First-principles data

Q: What does PBE0 give for the vanadium carbide V2C (space group #60)?
A: The volume is 11 Å³ per atom.
Experimentally, V2C (Pbcn) has a volume of 10.99 Å³/atom (diffraction).